Computed values

Formula & Symmetry & Case & Method & Remark & Result & measured \\
\hline
Hf3NbMn4 & Pmmm & - & GGA-PBEsol & - & formation energy -0.2 eV per atom & - \\
hexagonal AgMnS₂ & No. 194 & at the lattice parameters of AgNiS₂ & GGA-PBEsol & - & magnetic moment 0.5 μB per atom & - \\
tetragonal PbMgSe₂ & No. 123 & - & MACE-MPA-0 (machine-learned potential) & - & lowest optical phonon at the zone centre (negative if imaginary) -118.5 cm⁻¹ & - \\
tetragonal LiAg₂TaSe₄ & No. 111 & - & GGA-PBEsol & - & hole mass (harmonic mean over directions) 0.693 m_e; shear modulus (Hill average) 8.24 GPa; Young's modulus (Hill average) 21.44 GPa; elastic constant C11 52.66 GPa; elastic constant C12 9.58 GPa & - \\
monoclinic CaPbHgO₂Cl₂ & No. 8 & - & r²SCAN & - & shear modulus (Hill average) 17.93 GPa; Young's modulus (Hill average) 47.82 GPa; Poisson's ratio (Hill average) 0.334; longitudinal speed of sound in a polycrystal 3.386 km/s; transverse speed of sound in a polycrystal 1.692 km/s & - \\
orthorhombic Nb₂CoTa₅ & No. 44 & - & MACE-MPA-0 (machine-learned potential) & - & volume 17 Å³ per atom & - \\
tetragonal Fe₂PtPdNi₄ & No. 123 & - & LDA & - & volume 11 Å³ per atom & - \\
triclinic CuMnO₂ & No. 2 & +2% (001) biaxial strain, out-of-plane dimension fixed & r²SCAN & doubtful & hole mass (harmonic mean over directions) 2.085 m_e & - \\
tetragonal WPd₆Ga & No. 123 & +2% (100) biaxial strain, out-of-plane dimension fixed & r²SCAN & - & calculated band gap 0.0 eV & - \\
trigonal Nb₄Ta₃Mo₂ & No. 164 & at the lattice parameters of Nb₄W₃Mo₂ & r²SCAN & doubtful & density of states within about 0.2 eV of the Fermi level 0.946 states/eV per atom & - \\
tetragonal Zr₅Cu₃ & No. 123 & biaxial ε∥ = +0.5%, (001) plane & r²SCAN & - & reflectance at 589 nm 56.43 %; refractive index at 589 nm 3.131; extinction coefficient at 589 nm 3.418; refractive index at 193 nm 1.170; extinction coefficient at 193 nm 2.004 & - \\
tetragonal Ba₂OPo & No. 129 & - & GGA-PBEsol & - & elastic Debye temperature 168.7 K & - \\
orthorhombic Sr₂MgBi₂ & No. 36 & - & LDA & doubtful: it includes the strain energy of another functional's geometry & formation energy -0.9 eV per atom & - \\
orthorhombic ordered ZrBr₂.₅Cl₀.₅ & No. 38 & - & HSE06+D3(BJ) & - & calculated band gap 1.0 eV & - \\
tetragonal BaCoGa₆ & No. 123 & at 5 gigapascals & r²SCAN & - & calculated band gap 0.0 eV & - \\
monoclinic Bi₂SSe₂ & No. 12 & at 0.5 gigapascals & LDA & - & electron effective mass 0.18 electron masses & - \\
MgIrRuMnC & Pmmm & - & HSE & not the ground state & formation energy -0.2 eV per atom & - \\
YHCl2 & P63/mmc & +0.5% uniaxial strain along [1-100] & LDA & - & hole mass (harmonic mean over directions) 1.644 m_e & - \\
cubic W₄PdGaS₈ & No. 216 & - & GFN1-xTB (tight binding) & - & bulk modulus 114 GPa & - \\
monoclinic CuGeF₄ & No. 15 & at 3 gigapascals & r²SCAN+rVV10 & - & volume 12 Å³ per atom & - \\
monoclinic ordered LaAl₀.₇₅Ga₀.₂₅ & No. 12 & - & r²SCAN & - & bulk modulus 55 GPa & - \\
RbPaF6 & Cmme & at 5 GPa & PET-MAD-S 1.6+D3(BJ) (machine-learned potential) & - & volume 15 Å³ per atom & RbPaF6 (Cmme) at ambient pressure: volume = 17.73 Å³/atom (diffraction) \\
rhombohedral In₂Al₅As₆Sb & No. 160 & under uniaxial strain of +0.75% in the [1-100] direction & HSE & - & calculated smallest direct gap 0.343 eV & - \\
rhombohedral Mo₂GaC & No. 160 & - & HSE & - & calculated band gap 0.0 eV & Mo2GaC (P63/mmc): band gap = 0 eV (a metal, no gap) \\
monoclinic PdSBr & No. 12 & biaxial ε∥ = +1.5%, (001) plane & rev-vdW-DF2 & - & volume 23 Å³ per atom & - \\
tetragonal AuCd₄ & No. 87 & - & LDA & - & volume 18 Å³ per atom & - \\
cubic CsMnC₃N₃ & No. 225 & - & r²SCAN & - & density of states within about 0.4 eV of the Fermi level 0.212 states/eV per atom; spin polarisation near the Fermi level -100 %; largest spin moment on one atom 1.488 μB & - \\
trigonal BTe & No. 164 & - & HSE06+D3(BJ) & - & calculated smallest direct gap 3.370 eV; median energy of the optical transitions 5.634 eV & - \\
tetragonal BaCuPS₄ & No. 82 & biaxial ε∥ = +1.5%, (001) plane & PET-OMAD-S (machine-learned potential) & - & energy relative to the unstrained cell 1.643 meV/atom; mean in-plane stress, positive in tension 0.746 GPa & - \\
Hf2S2TeSe & Imm2 & - & r²SCAN & - & density 6.630 g/cm³; mean distance to the nearest neighbour 2.620 Å; lattice constant a 7.603 Å; lattice constant b 7.745 Å; lattice constant c 10.68 Å; mean distance from the Hf site to its first shell of neighbours 2.882 Å & - \\
MnNiSn & P63/mmc & on the lattice of MnNiGe & GGA-PBEsol & - & calculated band gap 0.0 eV & - \\
Na2ZnBr2I2 & P1 & - & HSE & - & lowest optical phonon at the zone centre (negative if imaginary) 30.22 cm⁻¹ & - \\